MgZnTe2 (space group I-42d), -0.5% biaxial strain in the (110) plane / HSEsol+SOC (remark: without LO-TO splitting) / highest-frequency Γ mode without LO–TO splitting: 264 cm^-1
tetragonal Zr2RuHg (space group P4/mmm) / optB86b-vdW (remark: without LO-TO splitting) / highest-frequency Γ mode without LO–TO splitting: 218 cm^-1
orthorhombic CsYHgSe3 (space group Cmcm) / DFT-r2SCAN (remark: without LO-TO splitting) / highest-frequency Γ mode without LO–TO splitting: 204 cm^-1
monoclinic MgCd2Zn4O7 (space group Cm), +1% equibiaxial strain in (001) / DFT-PBEsol (remark: without LO-TO splitting) / highest-frequency Γ mode without LO–TO splitting: 532 cm^-1
monoclinic ordered Sn0.75Ge0.25Se (space group Cm), at a pressure of 1 GPa / DFT-r2SCAN (remark: without LO-TO splitting) / highest-frequency Γ mode without LO–TO splitting: 234 cm^-1
tetragonal VIr2Rh (space group P4/mmm), -1% equibiaxial strain in (110) / BEEF-vdW (remark: without LO-TO splitting) / highest-frequency Γ mode without LO–TO splitting: 225 cm^-1
orthorhombic MgPt5 (space group Cmmm) / DFT-HSE06 (remark: without LO-TO splitting) / highest-frequency Γ mode without LO–TO splitting: 293 cm^-1
rhombohedral Co4P4SeS3 (space group R3), +2.4% biaxial strain parallel to (10-10), zero out-of-plane strain / DFT-r2SCAN (remark: without LO-TO splitting) / highest-frequency Γ mode without LO–TO splitting: 458 cm^-1
Ag3VTe4 (space group P-43m), +2% biaxial strain in the (110) plane, other dimensions held / DFT-HSE06 (remark: without LO-TO splitting) / highest-frequency Γ mode without LO–TO splitting: 270 cm^-1
rhombohedral ordered BeS0.2Te0.8 (space group R3m), +2% equibiaxial strain in (10-10) / DFT-PBEsol (remark: without LO-TO splitting) / highest-frequency Γ mode without LO–TO splitting: 568 cm^-1
monoclinic Mg4CdZnO6 (space group C2/m) / SevenNet-0+D3(BJ) (machine-learned potential) (remark: without LO-TO splitting) / highest-frequency Γ mode without LO–TO splitting: 619 cm^-1
In2PdNi (space group P4/mmm) / DFT-PBEsol (remark: without LO-TO splitting) / highest-frequency Γ mode without LO–TO splitting: 194 cm^-1
monoclinic LaAuSO2 (space group P21) / DFT-PBEsol (remark: without LO-TO splitting) / highest-frequency Γ mode without LO–TO splitting: 573 cm^-1
cubic TiV4W (space group F-43m), -2% equibiaxial strain in (001) / DFT-r2SCAN (remark: without LO-TO splitting) / highest-frequency Γ mode without LO–TO splitting: 398 cm^-1
tetragonal Ag2CuSbS4 (space group I-4) / PET-OMAD-S (machine-learned potential) (remark: without LO-TO splitting) / highest-frequency Γ mode without LO–TO splitting: 318 cm^-1
orthorhombic FeMn3B2 (space group Fmm2) / DFT-PBEsol (remark: without LO-TO splitting) / highest-frequency Γ mode without LO–TO splitting: 630 cm^-1
stannite Cu2HgSiTe4 (space group I-42m), +3% equibiaxial strain in (110) / DFT (LDA) (remark: without LO-TO splitting) / highest-frequency Γ mode without LO–TO splitting: 334 cm^-1
zinc-blende ZnO, -1.2% uniaxial strain parallel to [001] / DFT (LDA) (remark: without LO-TO splitting) / highest-frequency Γ mode without LO–TO splitting: 412 cm^-1; vs experiment: unstrained ZnO (P63mc): highest zone-centre phonon = 551.7 cm⁻¹ (single crystal, 10 K, inelastic neutron scattering)
cubic Nb2RuCu (space group Fm-3m) / BEEF-vdW (remark: without LO-TO splitting) / highest-frequency Γ mode without LO–TO splitting: 170 cm^-1
Pt2Mo-type VNi2, +0.8% equibiaxial strain in (010) / MEAM (force field) (remark: doubtful: it relaxed to a cell whose proportions differ from the given one's by over 8%; without LO-TO splitting) / highest-frequency Γ mode without LO–TO splitting: 380 cm^-1
orthorhombic Sc2InAlN4 (space group Cmmm) / DFT-r2SCAN (remark: without LO-TO splitting) / highest-frequency Γ mode without LO–TO splitting: 676 cm^-1
monoclinic Sr4YSc7O16 (space group Pm) / DFT-PBEsol (remark: without LO-TO splitting) / highest-frequency Γ mode without LO–TO splitting: 642 cm^-1
tetragonal RhPd (space group I41/amd) / HISS (remark: without LO-TO splitting) / highest-frequency Γ mode without LO–TO splitting: 248 cm^-1
rhombohedral Nb2Fe3Co (space group R-3m) / DFT-PBEsol (remark: without LO-TO splitting) / highest-frequency Γ mode without LO–TO splitting: 339 cm^-1